DFT (LDA) predicts that Al4PAs2Sb in P-42m has a calculated max. energy gap near EF of 0.634 eV and a calculated HOMO-LUMO energy gap ΔEHL of 0.634 eV.

DFT-HSE06 predicts that rhombohedral ScInN2 in R-3m has a calculated max. energy gap near EF of 3.061 eV and a calculated HOMO-LUMO energy gap ΔEHL of 3.061 eV.

DFT-HSE06 gives Li(i)^{0} in rhombohedral Al2TeSe in R3m (simulation box of 28 atoms) a calculated max. energy gap near EF of 1.381 eV, a calculated HOMO-LUMO energy gap ΔEHL of 0.000 eV and a maximum local spin moment of 0.018 μB.

GFN1-xTB (tight binding) gives monoclinic Mo4S3Se4Te in Pm (remark: doubtful: it relaxed to a cell whose proportions differ from the given one's by over 8%) a calculated max. energy gap near EF of 0.941 eV and a calculated HOMO-LUMO energy gap ΔEHL of 0.941 eV.

DFT-HSE06 predicts that Ga substituting for Ge (site 2 of 3) in Ge3Si3N8 in Pm (1 in 6) has a calculated max. energy gap near EF of 3.866 eV and a calculated HOMO-LUMO energy gap ΔEHL of 0.000 eV.

DFT-r2SCAN gives O(i)^{0} in orthorhombic GeSi3O8 in Cmmm (simulation box of 24 atoms) a calculated max. energy gap near EF of 4.728 eV and a calculated HOMO-LUMO energy gap ΔEHL of 4.728 eV.

HSE06@PBE gives tetragonal CaFCl in P4/nmm ((001) biaxial strain, ε∥ = +0.75%) a calculated max. energy gap near EF of 7.273 eV and a calculated HOMO-LUMO energy gap ΔEHL of 7.273 eV.

HSE06+D3(BJ) gives monoclinic Sc5In2N7 in C2/m a calculated max. energy gap near EF of 1.967 eV and a calculated HOMO-LUMO energy gap ΔEHL of 1.967 eV.

DFT-PBE predicts that a neutral H interstitial in Mg6ZnS7 in R-3m (42-atom cell) has a calculated max. energy gap near EF of 1.803 eV and a calculated HOMO-LUMO energy gap ΔEHL of 0.000 eV.

PBE0 gives monoclinic SnGeSi2O8 in Pm a calculated max. energy gap near EF of 4.969 eV and a calculated HOMO-LUMO energy gap ΔEHL of 4.969 eV.

PBE+D3 gives cubic Li3BaGaTe4 in P-43m a calculated max. energy gap near EF of 1.324 eV and a calculated HOMO-LUMO energy gap ΔEHL of 1.324 eV.

PBE+D3(BJ) gives Al(Be) (site 1 of 2) in tetragonal Be3ZnO4 in I-42m (1-in-15 doping, with +0.5% equibiaxial strain parallel to (001)) a calculated max. energy gap near EF of 4.063 eV and a calculated HOMO-LUMO energy gap ΔEHL of 0.000 eV.

HSEsol predicts that spherocobaltite (CoCO3) (remark: not the ground state) has a calculated max. energy gap near EF of 4.156 eV, a calculated HOMO-LUMO energy gap ΔEHL of 4.156 eV and a maximum local spin moment of 2.741 μB.

B3LYP predicts that orthorhombic ZnSiH6 in Imma has a calculated max. energy gap near EF of 2.920 eV and a calculated HOMO-LUMO energy gap ΔEHL of 2.920 eV.

DFT (LDA) gives rhombohedral Al4C3 in R-3m a calculated max. energy gap near EF of 1.322 eV and a calculated HOMO-LUMO energy gap ΔEHL of 1.322 eV. When it is measured, the band gap is 3.0 eV (approximate value).

DFT-PBEsol gives Ba(K) in hexagonal KCaCO3F in P-6m2 (site fraction 1/4) a calculated max. energy gap near EF of 3.962 eV and a calculated HOMO-LUMO energy gap ΔEHL of 0.000 eV.

WC predicts that rhombohedral LaBi2FeO6 in R3 has a calculated max. energy gap near EF of 1.153 eV and a calculated HOMO-LUMO energy gap ΔEHL of 1.153 eV.

HSE06@PBE gives Pb(Ba) (20-fold site) in orthorhombic Ba2SiO4 in Pnma (site fraction 1/8) a calculated max. energy gap near EF of 5.571 eV and a calculated HOMO-LUMO energy gap ΔEHL of 5.571 eV.

DFT-HSE06 gives v(Mn)^{0} in monoclinic Mn2V2O7 in C2/m (simulation box of 33 atoms) (remark: doubtful) a calculated max. energy gap near EF of 0.419 eV. Measurements on undoped Mn2V2O7 (beta, monoclinic thortveitite-like, C2/m) find a band gap of 1.75 eV (powder, UV-vis diffuse reflectance).

DFT-r2SCAN predicts that Sb substituting for Pb in cotunnite (PbCl2) in Pnma (25% Sb) has a calculated max. energy gap near EF of 2.047 eV and a calculated HOMO-LUMO energy gap ΔEHL of 0.000 eV. As measured, undoped PbCl2 (orthorhombic, Pnma) has a band gap of 4.88 eV (298 K).

PBE0 gives hexagonal InGaTe2 in P-6m2 a calculated max. energy gap near EF of 1.493 eV and a calculated HOMO-LUMO energy gap ΔEHL of 1.493 eV.

rVV10 predicts that monoclinic Ge5Si7 in Cm has a calculated max. energy gap near EF of 0.600 eV and a calculated HOMO-LUMO energy gap ΔEHL of 0.600 eV.

DFT-r2SCAN gives S(Cl) (site 3 of 3) in monoclinic Na4AgCl5 in C2/m (site fraction 1/15) a calculated max. energy gap near EF of 2.727 eV and a calculated HOMO-LUMO energy gap ΔEHL of 0.464 eV.

HSE06@PBE gives Pt(S)^{0} (site 4 of 4) in trigonal SnPtS4 in P3m1 (simulation box of 24 atoms) (remark: doubtful: the step to a band edge, which was taken from another method's bands, may not hold here) a calculated max. energy gap near EF of 0.862 eV and a calculated HOMO-LUMO energy gap ΔEHL of 0.862 eV.